compound; space group; system; theory; remark; result; experimental value
AgCu₂AsO₄; I-42m; -; r²SCAN; -; "density 6.196 g/cm³; mean distance to the nearest neighbour 1.899 Å; lattice constant a 5.181 Å; lattice constant c 7.465 Å; mean distance from the O site to its 4 nearest neighbours 2.087 Å"; -
Zn5Hg3S8; P3m1; -; Stillinger-Weber (force field); -; bulk modulus 86 GPa; -
TiBiSe₂; P-6m2; -; GGA-PBEsol; -; volume 24 Å³ per atom; -
Sr₃TiAl₂O₉; P-3m1; (0001)-plane biaxial strain: +0.5%; HSE; -; volume 11 Å³ per atom; -
ScIn; P4/mmm; -; r2SCAN+SOC; -; density of states within about 0.4 eV of the Fermi level 0.789 states/eV per atom; -
GeTe₂; P-3m1; -; SevenNet-l3i5 (machine-learned potential); -; volume 28 Å³ per atom; -
RbCsPdC₂; P3m1; -; GGA-PBEsol; -; "shear modulus (Hill average) 13.49 GPa; Young's modulus (Hill average) 35.74 GPa; elastic constant C11 33.86 GPa; elastic constant C12 18.08 GPa; elastic constant C13 11.26 GPa"; -
WNi₂Al; P4/mmm; -; r2SCAN-L; -; "density of states within about 0.2 eV of the Fermi level 0.893 states/eV per atom; mean Fermi velocity 3.504 10⁵ m/s"; -
WO₃; Im-3; -; r²SCAN; -; formation energy -2.3 eV per atom; WO3 (monoclinic, P21/c): formation enthalpy -842.7 kJ/mol (298 K)
K₂CdPbO₄; P2/m; -; r²SCAN; without LO-TO splitting; highest zone-center phonon 475 cm⁻¹; -
Zr₂V₃Ir; R-3m; -; GGA-PBEsol; -; phonon-limited resistivity at 300 K 24 μΩ cm; -
Nb₂Pt; I4/mcm; -; r²SCAN; -; "density 11.90 g/cm³; mean distance to the nearest neighbour 2.702 Å; lattice constant a 6.391 Å; lattice constant c 5.204 Å; mean distance from the Pt site to its 10 nearest neighbours 2.721 Å"; -
Na2AgAsTe4; I-4; -; r2SCAN+D3(BJ); doubtful; hole mass (harmonic mean over directions) 1.057 m_e; -
lonsdaleite (C); -; -; GGA-PBEsol; -; "elastic constant C44 461.8 GPa; highest zone-centre vibration of the computed cell 1311 cm⁻¹; Poisson's ratio (Hill average) 0.077; longitudinal speed of sound in a polycrystal 18.12 km/s; transverse speed of sound in a polycrystal 12.27 km/s; elastic Debye temperature 2239 K"; "C (cubic, Fd-3m): longitudinal speed of sound 18.2 km/s; C (diamond, Fd-3m): Poisson's ratio 0.07 (indenter), transverse speed of sound 12.3 km/s (derived from measured elastic constants), Debye temperature 1860 K (approximate)"
CuAuSn₈; C222; -; GGA-PBEsol; -; lowest optical phonon at the zone centre (negative if imaginary) 33.39 cm⁻¹; -
SrNbNO₂; P4mm; +4.5% [100]/[001] shear strain; optB88-vdW; -; calculated smallest direct gap 1.590 eV; unstrained SrNbNO2 (alloy, I4/mcm): band gap 1.9 eV (optical absorption edge)
Sr₂AlTaO₆; P4/mmm; -; TASK; -; calculated smallest direct gap 2.566 eV; -
Ba₄O₃; P-43m; -; LDA; -; volume 30 Å³ per atom; -
Cs₂Ag₂ZnHgSe₄; C222; -; rMS-RPBEl; -; formation energy -0.6 eV per atom; -
Ga₂AlN₃; I-4m2; 10 GPa; GW (G0W0@r2SCAN); -; calculated smallest direct gap 4.430 eV; Ga2AlN3 (alloy, P63mc): band gap 4.09 eV (film, photoluminescence peak)
ordered SrS₀.₂₅Se₀.₇₅; P4/mmm; -; GGA-PBEsol; -; bulk modulus 47 GPa; -
Ta₂Nb₂Mo₃Pt; Pmmm; -; GGA-PBEsol; -; "density of states within about 0.4 eV of the Fermi level 0.670 states/eV per atom; shear modulus (Hill average) 93.96 GPa; Young's modulus (Hill average) 249.8 GPa; highest zone-centre vibration of the computed cell 246.8 cm⁻¹; energy of mixing from Nb4Mo3Pt and Ta4Mo3Pt in the Pmmm structure 0.234 meV/atom; Poisson's ratio (Hill average) 0.329"; -
ZrSi₂C₃; Pmm2; -; GGA-PBEsol; -; bulk modulus 183 GPa; -
D022 TaAl3; I4/mmm; +1% biaxial strain in the (001) plane; MACE-MPA-0 (machine-learned potential); -; lowest optical phonon at the zone centre (negative if imaginary) 170.4 cm⁻¹; -
AlBP₂; R3m; -; r2SCANh; -; calculated smallest direct gap 2.457 eV; -
HfVS₂Se₂; C2/m; -; HSE; -; calculated band gap 0.0 eV; -
Sr₃STe₂; P-3m1; -; GGA-PBEsol; without LO-TO splitting; highest zone-center phonon 206 cm⁻¹; -
ZnThN₂; Pmmn; -; rVV10+SOC; -; formation energy -0.9 eV per atom; -
A15 Nb₃Ge; Pm-3n; +1.5% [110] uniaxial strain, lateral dimensions fixed; HSE; -; "density of states within about 0.2 eV of the Fermi level 0.873 states/eV per atom; energy relative to the unstrained cell -1.128 meV/atom; uniaxial stress, positive in tension 3.834 GPa"; -
NiMoP₂; P6₃/mmc; -; optB88-vdW; -; calculated band gap 0.0 eV; -
Zn₅Si; P-62m; in the unit cell of Cu₅Si; GGA-PBEsol; doubtful; density of states within about 0.2 eV of the Fermi level 0.317 states/eV per atom; -
MgCdZn2Te4; R3m; -; r2SCAN-L; -; hole mass (harmonic mean over directions) 0.320 m_e; -